compound  space group  system  method  remark  result  experiment
Be3HgS2Se2  No. 160  (11-20) surface plane, 9.1 Å thick film  DFT (PBE)  -  CBM depth below vacuum 3.78 eV  -
La2YScO6  No. 8  (010) surface plane, 3.7 Å thick film  DFT (LDA)  -  CBM depth below vacuum 1.70 eV  -
BaSnZr2O6  No. 25  Au substitutional on Sn, sublattice concentration 1/4  DFT (r2SCAN)  -  a-axis length 4.184 angstrom; b-axis lattice constant 8.497 angstrom; c 4.187 angstrom; mean distance between the dopant and its 4 nearest neighbours 2.345 angstrom; per-atom volume change ΔV/V_0 0.849 %  -
MgTaN2  -  (110) film, about 9 Å thick ({100} on the underlying cubic axes), with Cd for the outermost Mg  DFT (r2SCAN)  -  density of states N(E) averaged over approximately E_F ± 0.2 eV 0.278 states/eV per atom  -
delta-NbNi3  -  (100) surface plane, 4.2 Å thick film  DFT (LDA)  -  density of states N(E) averaged over approximately E_F ± 0.2 eV 0.927 states/eV per atom  -
Ni  Fm-3m  (110) surface, 9.8 Å film  DFT (PBE)  doubtful: it includes the strain energy of another functional's geometry  surface energy 2.26 J m-2  Ni (Fm-3m): mean surface energy 1.82 J/m²
BaSrHfZrO6  C2/c  -  rSCAN  doubtful: it includes the strain energy of another functional's geometry  energy relative to the composition-weighted average of BaSrHf2O6 and BaSrZr2O6 in their Cmcm forms 0.369 meV/atom  -
Ga3B2As4Sb  No. 160  -  MACE-MPA-0+D3(BJ) (machine-learned potential)  -  enthalpy of formation 0.08 eV atom⁻¹  -
Ba2CuO2Cl  No. 166  neutral O self-interstitial, 24-atom host supercell, chemical potentials taken from the elemental phases  DFT (PBE)  doubtful: it includes the strain energy of another functional's geometry  defect formation energy -0.61 eV  -
Ru  No. 225  (111) surface plane, 10.9 Å thick film  revPBE  -  density of states N(E) averaged over approximately E_F ± 0.2 eV 1.246 states/eV per atom  -
NiSbS  P213  (001) surface, 11.7 Å film  DFT (LDA)  -  calculated bandgap 0.00 eV  bulk NiSbS (P213): band gap 0 eV (metallic, no gap)
Nb2CP  No. 194  (11-20) surface plane, 6.5 Å thick film  DFT (r2SCAN)  -  work function Φ 4.16 eV  -